Compound, Space group, Case, experimental value, Functional, Remark, Result
Ga₄As₂PSb, "I4̄, No. 82", -, -, DFT-PBEsol, -, volume 23.3 A^3/atom
ZnInGe, P4/nmm, -, -, hybrid DFT (HSE06), -, computed energy band gap 0.00 eV
In₂AlGaS₄, "I4̄2m, No. 121", -, -, hybrid DFT (HSE06), -, computed Eg (direct) 0.676 eV; harmonic mean of the directional hole effective masses 0.457 m_0
Al₂AsSbO₈, "Cmmm, No. 65", -, -, DFT-PBEsol, -, volume 9.7 A^3/atom
CrB-type TaB, -, -, -, PET-MAD-S 1.6 (machine-learned potential), without LO-TO splitting, maximum zone-center phonon frequency (no LO-TO splitting) 634 1/cm
BaPbLu₄O₈, "Amm2, No. 38", -, -, MACE-MPA-0 (machine-learned potential), -, bulk modulus B 113 GPa
CCl₂F₂, "Fdd2, No. 43", at 1.5 GPa, -, r²SCAN+D3(BJ), -, wavenumber of the lowest-lying optical phonon at the Brillouin zone centre (negative if imaginary) 26.35 1/cm
HfAuZn, P-6m2, -, -, DFT-PBEsol, -, average DOS within approximately ±0.2 eV of the Fermi level 0.558 states/eV per atom; mean carrier speed at the Fermi energy 5.631 10⁵ m/s; VRH shear modulus G 58.41 GPa; Young's modulus (Voigt–Reuss–Hill average) 154.3 GPa; C11 271.3 GPa; C12 109.2 GPa
Rb₂TeBr₆, "I4/m, No. 87", -, -, SevenNet-l3i5 (machine-learned potential), -, formation energy per atom -1.16 eV atom⁻¹
WRu₃, "Pmm2, No. 25", -, -, TM, doubtful: it includes the strain energy of another functional's geometry, relative energy vs. the P63/mmc polymorph 38.84 meV atom⁻¹
fergusonite LaNbO4, C2/c, -, volume 13.85 Å³/atom (diffraction), PET-OMat-S+D3(BJ) (machine-learned potential), -, volume 14.0 A^3/atom
MgCd5Te6, R3, -, -, r²SCAN0, -, computed Eg (direct) 2.768 eV